Compound, Symmetry, System, experimental value, Theory, Result
hexagonal AlTi₄GeC₂, P6̄m2, -, -, AM05, density of states within about 0.2 eV of the Fermi energy 0.386 states/eV per atom
L10 NiPt, P4/mmm, -, "Ni0.5Pt0.5 (alloy, Fm-3m): ordered moment = 0.28 μB (for Ni, magnetic diffuse neutron scattering)", DFT (PBEsol), density of states within about 0.2 eV of the Fermi energy 1.535 states/eV per atom; average electron speed at the Fermi level 3.166 10⁵ m/s; degree of spin polarisation around E_F -59.56 %; largest single-site spin moment (m_max) 0.765 μ_B
orthorhombic CuCoTi, Imma, -, -, r²SCAN+rVV10, density of states within about 0.2 eV of the Fermi energy 0.870 states/eV per atom
IrO2, P42/mnm, -2.4% uniaxial strain along [100], -, DFT (PBE), density of states within about 0.2 eV of the Fermi energy 0.510 states/eV per atom; strain-induced change in total energy 2.135 meV/atom; longitudinal stress in uniaxial tension (+) or compression (−) -2.428 GPa